Computed values

Sc3AlO6 (Cm), +0.8% [010] uniaxial strain by DFT-PBE => cell parameter a 11.41 Å, lattice parameter b 3.133 Å, unit-cell edge length c 6.758 Å, ρ 3.686 g/cm3, mean distance to the closest neighbouring atom 1.977 Å, shortest O–neighbor distance in the first coordination shell 1.846 Å
CuAu-ordered GaAlN2, (001) biaxial strain, ε = -1% by RPBE => average volume per atom 11.3 Å^3/atom
TiMoCN (P3m1), -3.6% biaxial strain in the (10-10) plane by PET-OMAD-S (machine-learned potential) => strain energy per atom 54.71 meV per atom, avg. in-plane stress (+ = tension) -25.77 GPa
4H-ZnS, (0001) biaxial strain, ε = -1.6% by PET-OMat-S+D3(BJ) (machine-learned potential) => strain energy per atom 4.940 meV per atom, avg. in-plane stress (+ = tension) -2.620 GPa
La2Ag4ZnGa (R-3m) by PET-OMAD-S (machine-learned potential) => average volume per atom 21.7 Å^3/atom
HfSnSe4 (P-3m1), (0001) biaxial strain, ε = -1.6% by PBE+D3(BJ) => strain energy per atom 5.692 meV per atom, avg. in-plane stress (+ = tension) -2.296 GPa
LaPb2TaO6 (R-3), R-3-ordered, unlike-pair fraction 73% by HSE06@PBE => calculated electronic band gap 3.91 eV
TiMoN (I4_1md), +2.4% [100] uniaxial strain by DFT-PBE => average volume per atom 12.3 Å^3/atom
LaLuTa2O8 (C2), (100) biaxial strain, ε = -3.6% by DFT-PBEsol => strain energy per atom 32.35 meV per atom, avg. in-plane stress (+ = tension) -11.82 GPa
Ta2Fe2O6F (Imma) by DFT-r2SCAN => highest spin magnetic moment among all atomic sites 3.660 Bohr magnetons
Mn2ZnTe3 (P-3m1), -1.5% uniaxial strain along [0001] by DFT (LDA) => density of states N(E) averaged over approximately EF ± 0.2 eV 0.695 states/eV per atom, near-EF spin polarization -34.14 %, highest spin magnetic moment among all atomic sites 3.395 Bohr magnetons, strain energy per atom 0.871 meV per atom, axial stress under uniaxial loading (tensile positive) -0.893 GPa
WMo3N4 (Imm2), -3.6% uniaxial strain along [001] by DFT (LDA) (remark: doubtful) => strain energy per atom 24.27 meV per atom
PbHgSeTe (P3m1) by DFT-HSE06 => calculated minimum direct band gap 0.695 eV
NiAs-type RhBi (P63/mmc) by DFT-PBE => average volume per atom 22.4 Å^3/atom; vs experiment: volume = 20.55 Å³/atom (diffraction)
WMoSTe3 (P3m1) by rVV10 => lowest q = 0 optical phonon frequency ν_opt (minus sign if imaginary) 23.21 cm⁻¹
CoNi2Si6 (Immm), -2% [010] uniaxial strain by DFT-r2SCAN => density of states N(E) averaged over approximately EF ± 0.2 eV 0.128 states/eV per atom, strain energy per atom 2.206 meV per atom, axial stress under uniaxial loading (tensile positive) -3.125 GPa
V2Se3Te, sheet, +1.2% biaxial strain in its plane by DFT-PBE => highest spin magnetic moment among all atomic sites 0.987 Bohr magnetons, strain energy per atom 2.911 meV per atom, average in-plane stress (tensile positive) 1.168 N/m
GeSi3C3Sn (P3m1) by DFT-PBEsol => density of states N(E) averaged over approximately EF ± 0.2 eV 0.241 states/eV per atom
Ni2AgSn (Fm-3m) by DFT-PBE => average volume per atom 14.8 Å^3/atom
In2Ga3N5 (R3m) by DFT (LDA) => average volume per atom 12.8 Å^3/atom
2H delafossite CuInO2 by PET-OMAD-S+D3(BJ) (machine-learned potential) (remark: without LO-TO splitting) => maximum zone-center phonon frequency (no LO-TO splitting) 724 cm⁻¹; vs experiment: CuInO2 (3-layer polytype, R-3m): highest zone-centre phonon = 678 cm⁻¹ (powder, Raman)
VSnTe4 (P2/m), +2.25% shear, axes [100] and [010] by rVV10 => magnetic moment 0.00 Bohr magnetons per atom
Ga2AlAs3 (P3m1), P3m1 order with 33% unlike pairs by PW91 => calculated minimum direct band gap 0.445 eV
BaPbHfZrO6 (Pmmm), (001) biaxial strain, ε = +3% by HSE06@PBE => calculated electronic band gap 4.66 eV